| Formula | Symmetry | Case | Theory | Remark | Result | measured |
|---|---|---|---|---|---|---|
| FrRb₂TaTe₄ (francium rubidium tantalum telluride) | I-42m | - | HSE06 | - | theoretical largest energy gap near the Fermi level 2.075 eV; theoretical HOMO-LUMO gap 2.075 eV | - |
| Al₅In₂As₅Sb₂ | Cm | tin substitutional on indium (Sn_In) (site 2 of 2), substituted fraction x = 1/6 | OFR2 | - | theoretical largest energy gap near the Fermi level 0.312 eV; theoretical HOMO-LUMO gap 0.000 eV | - |
| Zn₂MgS₂Se | Imm2 | antimony substitutional on magnesium (Sb_Mg), substituted fraction x = 1/9 | r2SCAN | - | theoretical largest energy gap near the Fermi level 0.696 eV; theoretical HOMO-LUMO gap 0.593 eV | - |
| MgSnF6 | R-3 | Sb substituting for Sn, 1 in 4 | DSH | - | theoretical largest energy gap near the Fermi level 5.764 eV; theoretical HOMO-LUMO gap 4.817 eV; net magnetic moment of the simulation cell (spin only) 1 μB | - |
| Ga2AlNP2 | Cm | neutral Ga-on-Al antisite (next to 1 N), 36-atom cell | HISS | - | theoretical largest energy gap near the Fermi level 1.130 eV; theoretical HOMO-LUMO gap 1.130 eV | - |
| potassium metaniobate | Pm | rhenium substitutional on niobium (Re_Nb), substituted fraction x = 1/6 | vdW-DF-C09 | - | theoretical largest energy gap near the Fermi level 1.170 eV; theoretical HOMO-LUMO gap 0.000 eV | - |
| barium monosulfide | R-3m | neutral sulfur-site vacancy (V_S), biaxial ε_∥ = +0.8% on (111), 32 atoms/cell | rSCAN | doubtful: the moment doesn't fit the electron count, so bands are partly filled on this k-mesh | theoretical largest energy gap near the Fermi level 1.793 eV; theoretical HOMO-LUMO gap 0.000 eV | undoped BaS (rock salt, Fm-3m): band gap 3.78 eV (indirect) |
| K2NiF4-type calcium orthosilicate | - | hydrogen substitutional on oxygen (H_O) (next to 2 Si), substituted fraction x = 1/20 | HSE06 | - | theoretical largest energy gap near the Fermi level 4.845 eV; theoretical HOMO-LUMO gap 1.091 eV; net magnetic moment of the simulation cell (spin only) 1 μB; maximum local spin moment 0.105 μB | - |
| GeSe2 | I-42d | - | DSH | - | theoretical largest energy gap near the Fermi level 3.099 eV; theoretical HOMO-LUMO gap 3.099 eV | GeSe2 (amorphous): optical gap 2.1 eV (298 K) |
| CuBS₂ | I-42d | - | DD-RSH-CAM | - | theoretical largest energy gap near the Fermi level 3.155 eV; theoretical HOMO-LUMO gap 3.155 eV | band gap 3.61 eV (powder, UV-Vis diffuse reflectance) |
| barium metatantalate | P-31m | ruthenium substitutional on tantalum (Ru_Ta), dopant: Ru, 16.7% | PBEsol | doubtful | theoretical largest energy gap near the Fermi level 1.939 eV | undoped BaTa2O6 (orthorhombic): band gap 4.1 eV |
| SnSSe | F-43m | chlorine substitutional on sulfur (Cl_S), substituted fraction x = 1/16 | HSE06 | - | theoretical largest energy gap near the Fermi level 1.317 eV; theoretical HOMO-LUMO gap 0.000 eV | SnSSe (alloy, P-3m1): band gap 1.59 eV (nanostructure, diffuse reflectance) |
| Zn₂Y₄Ge₂AsN₇ | P1 | middle pair | HSE06 | doubtful: the cells may differ in a second way, such as a distortion that only some of them made, so their differences needn't come from the stated change | theoretical largest energy gap near the Fermi level 1.954 eV; theoretical HOMO-LUMO gap 1.954 eV | - |
| FeRbS₂O₈ | P-3 | neutral oxygen-site vacancy (V_O) (2-fold site), 36-atom simulation cell | HSE06 | not the ground state | theoretical largest energy gap near the Fermi level 2.683 eV; theoretical HOMO-LUMO gap 2.683 eV; net magnetic moment of the simulation cell (spin only) 15 μB; maximum local spin moment 4.202 μB | - |
| Ba4SrO5 | I4/m | H substituting for O (next to 4 Ba and 2 Sr), 1 in 20 | HSE06 | - | theoretical largest energy gap near the Fermi level 3.476 eV; theoretical HOMO-LUMO gap 0.000 eV | - |
| bismuth sulphide | P-1 | neutral bismuth-site vacancy (V_Bi) (site 3 of 3), 30-atom simulation cell | DD-r²SCANH | - | theoretical largest energy gap near the Fermi level 1.455 eV; theoretical HOMO-LUMO gap 0.000 eV | undoped Bi2S3 (phase not stated): band gap 1.3 eV (direct, approximate) |
| sillimanite (Al₂SiO₅) | Pnma | nickel substitutional on aluminum (Ni_Al) (6-fold site), substituted fraction x = 1/8 | EV93 | - | theoretical largest energy gap near the Fermi level 3.497 eV; theoretical HOMO-LUMO gap 0.607 eV | undoped Al2SiO5 (Pnma): band gap 9.1 eV (single crystal, XPS valence edge plus core-level electron energy loss onset) |
| 4H-carborundum | P6₃mc | - | WC | - | theoretical largest energy gap near the Fermi level 2.125 eV; theoretical HOMO-LUMO gap 2.125 eV | band gap 3.2 eV (4H, indirect) |
| Ba2LuTaO6 | Fm-3m | W substituting for Ta, 1 in 4 | HSE06 | doubtful: differences from other cells or methods may come from unequal k-meshes, smearings or other settings | theoretical largest energy gap near the Fermi level 3.127 eV; theoretical HOMO-LUMO gap 0.963 eV | - |
| InAl3AsSb3 | P1 | Se substituting for As, 1 in 4 | r2SCAN | - | theoretical largest energy gap near the Fermi level 0.611 eV; theoretical HOMO-LUMO gap 0.000 eV | - |
| Nb₆Mn₃O₁₁ (niobium manganese oxide) | P-3m1 | neutral niobium-site vacancy (V_Nb), 40-atom simulation cell | HSE06 | not the ground state | theoretical largest energy gap near the Fermi level 0.492 eV; theoretical HOMO-LUMO gap 0.492 eV; net magnetic moment of the simulation cell (spin only) 29 μB; maximum local spin moment 4.409 μB | - |
| InGa2Al3Sb6 | Cm | Hg substituting for Ga (site 2 of 2), 1 in 6 | mBEEF | - | theoretical largest energy gap near the Fermi level 0.491 eV; theoretical HOMO-LUMO gap 0.000 eV | - |
| Zr₃GeO₈ | I-42m | - | HSE06 | - | theoretical largest energy gap near the Fermi level 5.745 eV; theoretical HOMO-LUMO gap 5.745 eV | - |
| BeMgSi₂As₄ | I-4 | neutral silicon-site vacancy (V_Si) (site 2 of 2), 64-atom simulation cell | optB88-vdW | - | theoretical largest energy gap near the Fermi level 0.967 eV; theoretical HOMO-LUMO gap 0.000 eV | - |
| tetragonal strontium titanium trioxide | - | - | HSE06 | - | theoretical largest energy gap near the Fermi level 3.395 eV; theoretical HOMO-LUMO gap 3.395 eV | band gap 3.22 eV (perovskite, single crystal, 8 K, photoluminescence) |
| AsS₂ | P2₁ | tellurium substitutional on sulfur (Te_S) (site 6 of 8), dopant: Te, 2.08% | LC-ωPBE | - | theoretical largest energy gap near the Fermi level 6.549 eV; theoretical HOMO-LUMO gap 6.549 eV | - |
| TlMoOCl₄ | - | two-dimensional crystal | HSE06 | - | theoretical largest energy gap near the Fermi level 2.325 eV; theoretical HOMO-LUMO gap 2.325 eV; maximum local spin moment 0.467 μB | - |
| Tl₂ZrSe₃ (thallium zirconium selenide) | P2₁/m | - | HSE06 | - | theoretical largest energy gap near the Fermi level 1.099 eV; theoretical HOMO-LUMO gap 1.099 eV | - |
| Zn₄SSe₃ | Amm2 | tellurium substitutional on sulfur (Te_S), dopant: Te, 25% | HSE06 | - | theoretical largest energy gap near the Fermi level 2.316 eV; theoretical HOMO-LUMO gap 2.316 eV | - |
| silver gallium ditelluride | I-42d | - | HSE06 | - | theoretical largest energy gap near the Fermi level 1.175 eV; theoretical HOMO-LUMO gap 1.175 eV | band gap 1.32 eV (chalcopyrite, direct) |
| Ba3OS2 | P-3m1 | neutral O interstitial, 24-atom cell | DD-r²SCANH | - | theoretical largest energy gap near the Fermi level 3.594 eV; theoretical HOMO-LUMO gap 3.594 eV | - |
| In2Ga3AlAs6 | P2 | Sn substituting for Ga (site 1 of 2), 1 in 6 | r²SCAN+D3(BJ) | - | theoretical largest energy gap near the Fermi level 0.452 eV; theoretical HOMO-LUMO gap 0.000 eV | - |